Within r2SCAN0, PbMoO₄ (lead molybdate) (I4₁/amd, tetragonal) is found to have a volume of 16.9 Å³/atom. Measurements on PbMoO4 (I41/a) find a volume of 14.90 Å³/atom (diffraction).